{"compound": "TaAl2", "space_group": "Cmcm", "method": "HSE", "electronic density of states near the Fermi level (within about 0.2 eV) [states/eV per atom]": 0.244}
{"compound": "HfFeIrIn", "space_group": "F-43m", "method": "revTPSS", "electronic density of states near the Fermi level (within about 0.2 eV) [states/eV per atom]": 0.200, "average electron speed at the Fermi level [10⁵ m/s]": 2.374}
{"compound": "Hf2N", "space_group": "I4_1/amd", "method": "optPBE-vdW", "electronic density of states near the Fermi level (within about 0.2 eV) [states/eV per atom]": 0.453, "relative total energy (P-3m1 phase taken as zero) [meV atom⁻¹]": 26.47}
{"compound": "VTa2N3", "space_group": "R32", "system": "keeping the VW2N3 lattice", "method": "HSE", "electronic density of states near the Fermi level (within about 0.2 eV) [states/eV per atom]": 0.022}
{"compound": "HfPtNiCu", "space_group": "Pmmm", "method": "GGA-PBEsol", "electronic density of states near the Fermi level (within about 0.2 eV) [states/eV per atom]": 0.765, "average electron speed at the Fermi level [10⁵ m/s]": 2.996, "shear modulus (VRH average) [GPa]": 58.92, "aggregate Young's modulus Y (VRH) [GPa]": 160.8, "direction-averaged ωp [eV]": 4.264, "direction-averaged ρλ [10⁻¹⁶ Ω m²]": 10.87}
{"compound": "Y2InSe", "space_group": "R-3m", "method": "HSE", "electronic density of states near the Fermi level (within about 0.2 eV) [states/eV per atom]": 0.359, "average electron speed at the Fermi level [10⁵ m/s]": 6.060}
{"compound": "AlVGe", "space_group": "P4/nmm", "method": "GGA-PBEsol", "electronic density of states near the Fermi level (within about 0.2 eV) [states/eV per atom]": 0.719, "shear modulus (VRH average) [GPa]": 53.24, "aggregate Young's modulus Y (VRH) [GPa]": 140.6, "second-order elastic constant C11 [GPa]": 166.0, "second-order elastic constant C12 [GPa]": 123.3, "second-order elastic constant C13 [GPa]": 75.71}
{"compound": "Co2FeAl", "space_group": "Fm-3m", "system": "(001)-plane biaxial strain: -1%", "method": "PBEsol+SOC", "electronic density of states near the Fermi level (within about 0.2 eV) [states/eV per atom]": 0.314, "max. atomic spin moment ms [μ_B]": 2.692, "maximum magnitude of the site-projected orbital moment [μ_B]": 0.051, "lab value": "CoFe0.5Al0.5 (Pm-3m): ordered moment 2.68 μB (film, 10 nm, for Fe, 300 K, XMCD sum rules)"}